DFT results

compound & symmetry & system & method & remark & result & experiment \\
\hline
PbS2Se2Sn3 & - & sheet, -0.75% biaxial strain in its plane & optB88-vdW & doubtful & ionization potential (IP) 4.47 eV & - \\
orthorhombic Co3NiSi8 & Cmmm, #65 & -4.5% biaxial strain in the (001) plane & PBEsol & - & average volume per atom 11.9 Å^3/atom & - \\
hexagonal AlBi2Cu12Zn & P-6m2, #187 & -2.4% uniaxial strain along [11-20] & r2SCAN & - & average DOS within approximately ±0.4 eV of the Fermi level 0.300 states/eV per atom & - \\
Ba3Zr2TiO9 & P4/mmm & - & rigid-ion Morse (force field) & - & lowest optical phonon frequency at Γ (imaginary shown as negative) 82.54 1/cm & - \\
orthorhombic AlHSe2 & Pnma, #62 & - & PBE & - & average volume per atom 21.7 Å^3/atom & - \\
trigonal LaLuO3 & P3m1, #156 & +1.5% biaxial strain in the (0001) plane & PBEsol & without LO-TO splitting & maximum zone-center phonon frequency (no LO-TO splitting) 530 1/cm & - \\
monoclinic CoGe4NiPd2 & Pm, #6 & +1.5% uniaxial strain along [001] & optB88-vdW & - & average DOS within approximately ±0.2 eV of the Fermi level 0.315 states/eV per atom & - \\
orthorhombic Al8Cu2Ni5Ru & Cmmm, #65 & - & PBE & - & average volume per atom 12.6 Å^3/atom & - \\
tetragonal NbO6RuSr2 & I4/m, #87 & -1.5% biaxial strain in the (001) plane & PBEsol & - & average DOS within approximately ±0.2 eV of the Fermi level 0.325 states/eV per atom; spin polarization P close to the Fermi level -74.64 %; max. atomic spin moment m_s 0.731 Bohr magnetons; strain energy per atom 6.155 meV per atom; mean biaxial stress (tension positive) -5.357 GPa & - \\
orthorhombic HfO6Pb2Ti & Pmm2, #25 & -1.6% biaxial strain in the (001) plane & PBE & - & calculated band gap 2.37 eV & - \\
cubic Ag3Ta & Pm-3m, #221 & on the lattice of TaIr3 & WC & - & calculated band gap 0.00 eV & - \\
hexagonal B2V & P6/mmm, #191 & on the lattice of TiB2 & optB88-vdW & - & average DOS within approximately ±0.2 eV of the Fermi level 0.545 states/eV per atom; average Fermi velocity 3.993 10⁵ m/s & - \\
tetragonal Ag3Mn2Pd3 & I4mm, #107 & +1.5% uniaxial strain along [001], other dimensions held & PBE & - & mean distance to the closest neighbouring atom 2.779 angstrom; shortest center-to-vertex distance in the Mn coordination polyhedron 2.728 angstrom; maximum first-shell Mn–neighbour separation r_max 3.017 angstrom & - \\
tetragonal Bi2ClO4Y & P4/mmm, #123 & +1.5% uniaxial strain along [001] & revTPSS & - & calculated band gap 1.45 eV & unstrained Bi2ClO4Y (P4/mmm): band gap = 2.5 eV (powder, diffuse reflectance) \\
In4Ga3P3Sb4 & Cm & at 1.5 GPa & r2SCAN & - & unit-cell parameter a 18.66 angstrom; lattice constant b 4.273 angstrom; c-axis length 10.43 angstrom; volumetric mass density 5.392 g/cc; mean distance to the closest neighbouring atom 2.526 angstrom; mean P-site bond distance (CN = 4) 2.521 angstrom & - \\
rock-salt BaS & Fm-3m, #225 & - & PBEsol & - & modulus of rigidity (Hill average) 26.95 GPa; E_VRH 67.92 GPa; c11 107.2 GPa; c12 17.13 GPa; c44 18.86 GPa & - \\
wurtzite InP & P63mc, #186 & -1% uniaxial strain along [0001] & r2SCAN & - & lowest optical phonon frequency at Γ (imaginary shown as negative) 52.95 1/cm & - \\
trigonal Hg6SSe5 & P3m1, #156 & - & PBEsol & - & average volume per atom 28.3 Å^3/atom & - \\
TaNS & C2/m & - & r2SCAN & - & calculated lowest direct band-gap energy E_dir 1.877 eV & - \\
orthorhombic Cu2HIO & Pnma, #62 & at 4 GPa & PBEsol & - & unit-cell parameter a 9.473 angstrom; lattice constant b 4.944 angstrom; c-axis length 6.495 angstrom; volumetric mass density 5.917 g/cc; mean distance to the closest neighbouring atom 1.694 angstrom; shortest center-to-vertex distance in the O coordination polyhedron 0.982 angstrom & - \\
tetragonal B2Co2O6Sr & I-42m, #121 & - & PBE+U & - & enthalpy of formation -2.40 eV/atom & - \\
hexagonal BaFe2S4 & P6322, #182 & -2% uniaxial strain along [11-20] & PBEsol & - & c-axis length 11.05 angstrom; volumetric mass density 3.674 g/cc; mean distance to the closest neighbouring atom 2.318 angstrom; shortest center-to-vertex distance in the Ba coordination polyhedron 3.297 angstrom; maximum first-shell Ba–neighbour separation r_max 3.465 angstrom; average lateral strain 0.591 % & - \\
cubic AlLi2Pd & F-43m, #216 & - & r2SCAN & without LO-TO splitting & maximum zone-center phonon frequency (no LO-TO splitting) 433 1/cm & - \\
tetragonal Nb2O5 & I4/mmm, #139 & - & MS2 & - & average volume per atom 18.8 Å^3/atom & Nb2O5 (C2/c): volume = 11.91 Å³/atom (diffraction) \\
cubic AgI & Fm-3m, #225 & +0.8% biaxial strain in the (001) plane & PBEsol & - & strain energy per atom 0.767 meV per atom; mean biaxial stress (tension positive) 0.569 GPa & - \\
SrBaZr2O6 & P4/mmm & - & rigid-ion Morse (force field) & without LO-TO splitting & maximum zone-center phonon frequency (no LO-TO splitting) 897 1/cm & - \\
cubic CoMo & Pm-3m, #221 & on the lattice of WMo & PBEsol & - & net spin moment 1.16 μB/atom & - \\
rhombohedral Al2CoTi & R3m, #160 & - & PET-OMat-S (machine-learned potential) & - & average volume per atom 14.7 Å^3/atom & - \\
orthorhombic Bi4CdCuGa4 & C222, #21 & at 4.5 GPa & PBE & - & average DOS within approximately ±0.2 eV of the Fermi level 0.418 states/eV per atom & - \\
rhombohedral Ag2NbO6Ta & R3, #146 & +4.5% biaxial strain in the (0001) plane & PBE & - & strain energy per atom 31.89 meV per atom; mean biaxial stress (tension positive) 8.347 GPa & - \\
rhombohedral Co8NbTi3 & R3m, #160 & +1.5% biaxial strain in the (11-20) plane & MACE-MPA-0 (machine-learned potential) & - & average volume per atom 12.8 Å^3/atom & - \\
ZnCdSi2O6 & Cm & -0.75% biaxial strain in the (010) plane & PBEsol & - & electron effective mass m* 0.31 m0 & - \\